At the PET-OMAD-S (machine-learned potential) level, Sc4InAl2N7 (Cm) shows a volume of 10.6 Å³/atom. According to PBE, the (10-11) surface plane of Li<sub>2</sub>AgGe (R-3m) (7.7 Å thick film) has a density of states at the Fermi level of 0.261 states/eV per atom. At the PBEsol level, the (11-20) surface of Cu2InAlO4 (R-3m) (7.7 Å film) shows an electron affinity of 4.19 eV. In experiments on NaFeAs (P4/nmm), the work function is 2.45 eV (on the (001) face, by laser photoemission, on a cleaved crystal). According to PBE, the (100) surface plane of NaFeAs (sodium iron arsenide) (P4/nmm) (9.8 Å thick film) (remark: doubtful) has a work function of 3.40 eV.